Calculated properties

crystal & symmetry & system & lab value & functional & remark & result \\
\hline
Ba₂N₆BrCl & Pm, no. 6 & - & - & LAK & doubtful & orientationally averaged effective hole mass (harmonic average) 7.510 m₀ \\
SrCO₃ & Ama2, no. 40 & (110) surface, 8.0 Å thick & - & DFT (PBEsol) & - & ionization potential (IP) 5.4 eV \\
La₄Te₃S & R3̄m, no. 166 & (112̄0) surface, 4.4 Å thick & - & DFT (r2SCAN) & - & nearest-neighbor distance averaged over all atoms 2.990 Å; height difference between the highest and lowest nuclei in the film 3.212 Å; shortest interatomic distance d_min 2.771 Å \\
CoTeI & Pmmn & neutral I-on-Te antisite, 24-atom cell & - & r2SCAN+rVV10 & - & mean outward displacement of first-shell atoms from the defect site 0.025 Å; max. displacement of host atoms 0.056 Å \\
NiCuAl2 & Fm-3m & - & - & DFT (PBEsol) & - & mean atomic volume 12 Å3/atom \\
AgInGeO₄ & I4̄, no. 82 & (100) surface, 5.4 Å thick & - & DFT (r2SCAN) & - & ionization potential (IP) 6.9 eV \\
Al & - & substitutional Ta dopant, 1.85% Ta doping & - & hybrid DFT (HSE06) & doubtful: the k-mesh, or the interpolation on it, may be too coarse & mean density of states in a window of roughly ±0.4 eV centred on EF 0.324 states/eV per atom \\
Th₃As₄ & I4̄3d, no. 220 & Bi-for-As substitution, 6.25% Bi doping & undoped Th3As4 (I-43d): band gap 0.43 eV (experimental value quoted from the Gmelin handbook) & HSEsol & doubtful: the k-mesh, or the interpolation on it, may be too coarse & calculated maximum bandgap in the neighbourhood of the Fermi energy 0.569 eV; calculated HOMO-LUMO energy gap ΔEHL 0.569 eV \\